Computed values

Within r2SCAN meta-GGA, TiZrPb2O6 (P4/mmm) is found to have an average volume per atom of 13.3 Å³/atom.
MgHg3Zn2S6 (P3m1) (-2.25% uniaxial strain along [0001], other dimensions held) was studied in GGA-PBE, where its strain-induced change in total energy equals 4.281 meV/atom and its uniaxial normal stress (compression negative) equals -2.355 GPa.
PdNiSi2 (Pmn21) (+1% biaxial strain in the (100) plane, other dimensions held) was studied in SCAN, where its DOS within ~0.2 eV of E_F equals 0.262 states/eV per atom.
When Sn (I4/mmm) is measured, the bulk modulus is 56.65 GPa (body-centered tetragonal, high-pressure phase, extrapolated to zero pressure, diamond anvil XRD). Within PET-MAD-S 1.6 (machine-learned potential), bct Sn (I4/mmm) is found to have a compression modulus of 48 GPa.
Within r2SCAN meta-GGA, AlScLuLaO6 (R3) is found to have an average volume per atom of 12.7 Å³/atom.
Cr2TiHfN4 (P2/m) was studied in LDA (VWN), where its net magnetic moment μ equals 0.51 μB per atom.
MnCsP3O9 (P-6c2) was studied in PBE+U, where its net magnetic moment μ equals 0.00 μB per atom.
Within DFT-LDA, SnSi2C3 (I-4m2) (+2.4% biaxial strain in the (001) plane) is found to have an average volume per atom of 12.0 Å³/atom.
Within r2SCAN meta-GGA, LuSe (P63/mmc) is found to have a total DOS at the Fermi energy of 0.685 states/eV per atom and an average band velocity magnitude at E_F of 4.427 10⁵ m/s.
Measurements on Al0.5Ga1.5O3 (alloy, monoclinic beta, C2/m) find a band gap of 5.15 eV (film, XPS energy loss onset). AlGa3O6 (R3) was studied in WC, where its calculated smallest direct gap equals 3.080 eV.
Experiment gives Al3Ta (I4/mmm) a volume of 15.75 Å³/atom (293 K, diffraction). D022 Al3Ta was studied in r2SCAN+rVV10, where its average volume per atom equals 15.6 Å³/atom.
Ca3Co2Zn2P4 (P-3m1) was studied in GGA-PBE, where its average volume per atom equals 18.4 Å³/atom.